With r2SCAN, we obtain for SrMgSn (Pnma) a volume per atom of 30 Å³/atom. As measured, it has a volume of 29.35 Å³/atom (diffraction).

Calculations on CoRuCu10 intermetallic (Cm, monoclinic) with HSE12 (remark: doubtful) yield a volume per atom of 12 Å³/atom.

Calculations on CrRh2 intermetallic (P6_3/mmc, hexagonal) with PBEsol yield a volume per atom of 13 Å³/atom.

With r2SCAN, we obtain for a neutral scandium monovacancy (V_{Sc}) (site 4 of 4) in Sc9HfAl2 intermetallic (P4/mmm, tetragonal) (periodic cell with 24 atoms) a density of states N(E) averaged over approximately EF ± 0.4 eV of 1.212 states/eV per atom.